Task: estimate the PBEsol result for Mn2IrCo2PdGa2 (P-4m2, #115) (-1.2% isotropic strain within the (001) plane).
Answer: volume 13 Å³ per atom

Q: What does PBEsol give for MnGeN2 (R-3m, #166) (remark: not the ground state)?
A: The volume is 10 Å³ per atom.

Task: estimate the r2SCAN result for Ba2LaIrO6 (C2/m, #12) (+0.5% isotropic strain within the (001) plane).
Answer: volume 16 Å³ per atom

Q: What does PET-OMAD-S (machine-learned potential) give for Ag2Au6InSb (C2, #5)?
A: The volume is 18 Å³ per atom.

Task: estimate the PBEsol result for Cd6Ni (R-3).
Answer: volume 18 Å³ per atom

Q: What does rev-vdW-DF2 give for NbOBr2I (C2)?
A: The volume is 28 Å³ per atom.

Task: estimate the r2SCAN result for SrSiO3 (Pm-3m).
Answer: volume 10 Å³ per atom
As measured, SrSiO3 (C2/c) has a volume of 14.92 Å³/atom (293 K, diffraction).

Task: estimate the r2SCAN result for SrBaSb (I4/mmm, #139).
Answer: volume 40 Å³ per atom

Task: estimate the r2SCAN result for ScAlN2 (Cm).
Answer: volume 10 Å³ per atom

Task: estimate the MACE-MPA-0 (machine-learned potential) result for Ag3BiO4 (Fmm2, #42).
Answer: volume 18 Å³ per atom

Task: estimate the SevenNet-l3i5 (machine-learned potential) result for Ru3Ni3Ge2Si2 (Cm, #8).
Answer: volume 14 Å³ per atom

Task: estimate the MEAM (force field) result for MnFe5CoNi (Immm).
Answer: volume 12 Å³ per atom